Computed values

According to DD-r2SCANH, Br1 Dy1 O1 (space group R-3m) (remark: 4f levels left out) has a calculated band gap of 5.92 eV. In the lab, Br1 Dy1 O1 (tetragonal layered, DyOCl-type, P4/nmm) shows an optical gap of 5.41 eV (powder, diffuse reflectance spectroscopy).
According to r²SCAN, a (012)-oriented surface of B4 Co1 Fe3 (space group Pm) has a surface energy per unit area of 2.13 J/m^2.